DFT results

Task: estimate the DFT-HSE06 result for thio-LISICON Li₄GeS₄.
Answer: volume 18.6 Å³ per atom
In the lab, Li4GeS4 (Pnma) shows a volume of 18.59 Å³/atom (diffraction).

Q: What does r²SCAN+D4 give for alpha-Sm?
A: The volume is 34.1 Å³ per atom.
When it is measured, the volume is 33.12 Å³/atom (diffraction).

Q: What does r²SCAN+U give for CePO4 [P21/c]?
A: The volume is 12.6 Å³ per atom.
In experiments on it, the volume is 12.48 Å³/atom (diffraction).

Q: What does PET-OMat (a learned potential that was trained on PBE), at its own relaxed structure and not DFT's give for Li₂BeF₄ [R3̄, rhombohedral]?
A: The volume is 11.2 Å³ per atom.
Measurements on it find a volume of 10.82 Å³/atom (diffraction).

Task: estimate the DFT-HSE06 result for Na₂ZnGe₂S₆ [Cc, monoclinic].
Answer: volume 24.0 Å³ per atom
In experiments on it, the volume is 22.68 Å³/atom (293 K, diffraction).

Task: estimate the rVV10 result for α-KHF2 [I4/mcm].
Answer: volume 13.3 Å³ per atom
Measurements on it find a volume of 13.68 Å³/atom (diffraction).

Q: What does r²SCAN+D4 give for spinel CdCr₂O₄ [Fd3̄m, cubic]?
A: The volume is 11.3 Å³ per atom.
As measured, CdCr2O4 (Fd-3m) has a volume of 11.34 Å³/atom (diffraction).

Q: What does B3LYP give for Tl₄PbTe₃ [I4/mcm, tetragonal]?
A: The volume is 37.0 Å³ per atom.
In experiments on it, the volume is 31.96 Å³/atom (diffraction).

Q: What does SCAN give for TlAgTe₂ [I4̄m2, tetragonal]?
A: The volume is 28.9 Å³ per atom.
In the lab, it shows a volume of 29.23 Å³/atom (diffraction).

Q: What does r²SCANh give for Pd₂MnSn [Fm3̄m, cubic]?
A: The volume is 16.4 Å³ per atom.
As measured, it has a volume of 16.25 Å³/atom (diffraction).

Task: estimate the r²SCAN+D3 result for Bi2MnTe4 [R-3m] (remark: D3 may have made this false).
Answer: volume 31.9 Å³ per atom
When Bi2MnTe4 (R-3m) is measured, the volume is 31.69 Å³/atom (diffraction).

Task: estimate the rev-vdW-DF2 result for Mg₂GeSe₄ [Pnma, orthorhombic].
Answer: volume 24.1 Å³ per atom

Task: estimate the vdW-DF3-opt2 result for CsInTe2 [C2/c].
Answer: volume 42.8 Å³ per atom
As measured, CsInTe2 (C2/c) has a volume of 42.56 Å³/atom (293 K, diffraction).

Task: estimate the MACE-MPA-0 (a learned potential that was trained on PBE), at its own relaxed structure and not DFT's result for HgCl [I4/mmm, tetragonal].
Answer: volume 31.2 Å³ per atom
In the lab, it shows a volume of 27.35 Å³/atom (diffraction).

Q: What does DFT-r2SCAN give for Cs₂AgBiCl₆ double perovskite?
A: The volume is 31.7 Å³ per atom.
In experiments on it, the volume is 31.43 Å³/atom (293 K, diffraction).

Q: What does RPBE give for BiSbTeSe₂ [R3m, rhombohedral] (remark: it relaxed far from the starting structure)?
A: The volume is 38.5 Å³ per atom.